Cd₅S₃Te₂ (I-4m2) was studied in M11-L, where its computed band gap equals 1.16 eV. Experimentally, CdS0.6Te0.4 (alloy) has an optical gap of 1.54 eV (film, direct allowed transition, Tauc plot).
Within PET-OMat-S (machine-learned potential), Rb₂HfBr₄I₂ (C2/m) (+1.2% uniaxial strain along [010]) is found to have an energy relative to the unstrained cell of 0.199 meV/atom and a uniaxial stress, positive in tension of 0.122 GPa.
HgZnTe₂ (P-4m2) was studied in r2SCAN, where its volume equals 31.9 Å³ per atom.
HfTi₃S₃Se₅ (Pm) was studied in r²SCAN+D3(BJ), where its density of states within about 0.4 eV of the Fermi level equals 0.218 states/eV per atom.
Y₃CuAl₃Sn₂ (P-62m) was studied in r2SCAN, where its resistivity at 300 K equals 30.2 μΩ cm.
Mg₂STe (R3m) was studied in HISS+SOC, where its computed smallest direct gap equals 2.429 eV.
Within PBEsol+DMFT, MnFeAl₄ (P4/mmm) is found to have a largest lasting moment of a d shell in the paramagnet of 1.063 μB, a largest instantaneous moment of a d shell of 2.092 μB and a mass enhancement of the quasiparticles of 2.233.
Zn₄S₃Te (Amm2) was studied in PBEsol, where its lowest optical phonon at the zone centre (negative if imaginary) equals 46.94 cm⁻¹.
ZrNbCN (P4/mmm) was studied in r2SCAN, where its elastic constant C13 equals 126.4 GPa, its elastic constant C33 equals 531.0 GPa, its elastic constant C44 equals 150.6 GPa, its Poisson's ratio (Hill average) equals 0.236, its longitudinal speed of sound in a polycrystal equals 8.368 km/s and its transverse speed of sound in a polycrystal equals 4.917 km/s.
NiIn2 (Fm-3m) (-1% biaxial strain in the (001) plane) was studied in PBEsol, where its lowest optical phonon at the zone centre (negative if imaginary) equals 136.6 cm⁻¹.
Within PBEsol, LuAuTe₂ (R-3m) is found to have a volume of 34.4 Å³ per atom.
TiReSeTe3 (P3m1) was studied in PBEsol (remark: doubtful), where its net moment equals 0.01 μB per atom.
Within HSE06, platinum monosulfide (P4₂/m) (-1.5% biaxial strain in the (001) plane) is found to have a lowest optical phonon at the zone centre (negative if imaginary) of 86.58 cm⁻¹.
Within PBEsol, YZnNiGe₂ (I-4m2) is found to have an elastic constant C33 of 198.8 GPa, an elastic constant C44 of 59.44 GPa, a Drude plasma energy (mean over directions) of 4.018 eV, a Drude plasma energy (in the basal plane) of 4.290 eV, a Drude plasma energy (along c) of 3.411 eV and a resistivity times mean free path, ρλ (mean over directions) of 21.15 10⁻¹⁶ Ω m².
Within PBEsol, wurtzite zinc(II) oxide (P6₃mc) is found to have a computed band gap of 0.68 eV. Experiment gives it a band gap of 3.37 eV (wurtzite).
Within HSE06, CoAs2O6 (P-31m) (remark: not the ground state) is found to have a largest spin moment on one atom of 2.757 μB. As measured, it has an ordered moment of 2.66 μB (for Co, low-temperature neutron powder diffraction).
Within PET-OMat-S (machine-learned potential), Nb₂AgC (P6₃/mmc) is found to have a bulk modulus of 142 GPa.
Within SevenNet-l3i5 (machine-learned potential), ScZrIr₂ (Fm-3m) is found to have a lowest optical phonon at the zone centre (negative if imaginary) of -44.75 cm⁻¹.
Within PBEsol, Cs₄CuBr₃ (Cmmm) is found to have a mean electron mass of 0.60 electron masses.
Within PET-MAD-S 1.6 (machine-learned potential), Sc₆PtAuIn₄ (I4/mmm) is found to have an energy of formation of -0.71 eV per atom.
Within r2SCAN, rubidium hydrogen sulfide (P2₁/m) is found to have a shortest distance from S to its first shell of neighbours of 1.345 Å and a longest distance from S to its first shell of neighbours of 1.345 Å.
Y₃FeZn₂ (P4/mmm) was studied in r2SCAN, where its volume equals 22.2 Å³ per atom.
WTiSiGe (Pmm2) was studied in PBEsol, where its density of states within about 0.2 eV of the Fermi level equals 0.397 states/eV per atom, its shear modulus (Hill average) equals 70.17 GPa, its Young's modulus (Hill average) equals 186.2 GPa, its Poisson's ratio (Hill average) equals 0.327, its longitudinal speed of sound in a polycrystal equals 5.436 km/s and its transverse speed of sound in a polycrystal equals 2.757 km/s.
NiZnGaAl (F-43m) was studied in PBEsol, where its energy of formation equals -0.09 eV per atom.